Computed values

PBEsol gives RuIrNi3Al5 in P4mm, #99 (+3% (001) biaxial strain) (remark: doubtful) a strain energy of 13.83 meV atom⁻¹.

PET-OMat-S (machine-learned potential) gives AgFeIr2 in Fm-3m, #225 a lowest optical phonon frequency at Γ (imaginary shown as negative) of 116.2 cm-1.

MACE-MPA-0 (machine-learned potential) gives La3CoO in Pm-3m, #221 a compression modulus of 55 GPa.

r2SCAN+D3(BJ) predicts that C6H8O4 in P1, #1 (at 4 GPa) (remark: doubtful) has an effective mass of electrons of 2.36 m0.

GFN1-xTB (tight binding) predicts that GeSi13 in Cm, #8 (at 1 GPa) has a computed E_gap of 0.51 eV.

rev-vdW-DF2 predicts that Bi3InS6 in R3m (at 0.5 GPa) has a volume of 24.9 Å3/atom.

PET-MAD-S 1.6 (machine-learned potential) gives Zn5SnSe4Te2 in Pmm2, #25 a volume of 22.2 Å3/atom.

r2SCAN+rVV10 gives Fr2NiH4 in I4/mmm, #139 (at 3 GPa) a volume of 20.0 Å3/atom.

HSE06 predicts that Pt3Ni2 in P-1, #2 (moments aligned ferromagnetically) has an enthalpy of formation of -0.29 eV per atom.

r2SCAN gives Pt5AgSe in P4/mmm, #123 a mass density of 16.69 g/cm3, an average nearest-neighbor distance of 2.652 Å, a unit-cell parameter a of 3.928 Å, a cell length c of 7.493 Å and an average Pt-site bond length (first coordination sphere) of 2.821 Å.

PBEsol predicts that MnFe5Ga4 in P4/mmm, #123 (+2.25% shear, axes [100] and [001]) has a DOS within ~0.2 eV of EF of 1.161 states/eV per atom, a spin polarization around the Fermi energy of -21.39 %, a largest local magnetic moment (spin contribution) of 2.000 μ_B, a strain energy of 2.587 meV atom⁻¹ and a stress in shear of 3.166 GPa.

MACE-MPA-0 (machine-learned potential) predicts that TaWFe2Co8 in P-4m2 has a C44 of 115.1 GPa, a Poisson's ratio (Voigt–Reuss–Hill average) of 0.316, a longitudinal wave speed cL in a polycrystal of 5.992 km/s, a polycrystalline transverse sound velocity of 3.107 km/s and a Debye temperature ΘD from the average sound velocity of 452.3 K.

PBEsol gives CsFeI2Br in C2/m, #12 (120° spin spiral) a largest local magnetic moment (spin contribution) of 3.189 μ_B and an energy difference E − E(ferromagnetic start) of -2.551 meV per Fe atom.

EAM (force field) gives silver in Fm-3m, #225 a volume of 17.1 Å3/atom. As measured, it has a volume of 17.05 Å³/atom (293 K, diffraction).

PET-OMAD-S (machine-learned potential) gives Ca2V2Ni11Pd in I4/mmm, #139 (at 4 GPa) a volume of 12.0 Å3/atom.

PBEsol gives HfMn3Ga8 in P3m1 a reflectivity R(λ = 589 nm) of 59.92 %, a refractive index at 589 nm of 3.336, a 589 nm extinction coefficient of 3.807, a refractive index at 193 nm of 0.757 and a 193 nm extinction coefficient of 2.696.

PBEsol gives Hf2Nb2WC5 in R3m, #160 an enthalpy of formation of -0.65 eV per atom.

PBEsol predicts that HfZr2Pt4As4 in I-42m, #121 (remark: doubtful: the gap is so narrow that the bands may be inverted) has an effective mass of electrons of 0.10 m0.

r2SCAN predicts that CrRh4 in I4/m, #87 (-2% (001) biaxial strain) has a DOS within ~0.2 eV of EF of 0.919 states/eV per atom, a spin polarization around the Fermi energy of 27.63 %, a largest local magnetic moment (spin contribution) of 2.830 μ_B, a strain energy of 14.09 meV atom⁻¹ and a mean biaxial stress (tension positive) of -8.298 GPa.

PBEsol predicts that SrCuNiP2 in C2, #5 has a DOS within ~0.4 eV of EF of 0.330 states/eV per atom and an energy per atom referenced to the I-4m2 atomic arrangement of -6.627 meV atom⁻¹.

PET-OMat-S (machine-learned potential) predicts that TiFe6Ge4Si2 in P6/mmm, #191 has a VRH shear modulus G of 76.06 GPa, a Hill Young's modulus EH of 194.3 GPa, a Poisson's ratio (Voigt–Reuss–Hill average) of 0.277, a longitudinal wave speed cL in a polycrystal of 5.829 km/s, a polycrystalline transverse sound velocity of 3.237 km/s and a Debye temperature ΘD from the average sound velocity of 458.4 K.

PET-OMat-S (machine-learned potential) predicts that Zr4CoSi4 in C2/m, #12 has a lowest optical phonon frequency at Γ (imaginary shown as negative) of 131.1 cm-1.

WC gives LaSH in P-6m2 (at 3 GPa) a computed lowest direct bandgap of 2.297 eV.

PET-OMat-S (machine-learned potential) predicts that OsPd8 in I4/mmm, #139 has a lowest optical phonon frequency at Γ (imaginary shown as negative) of 99.20 cm-1.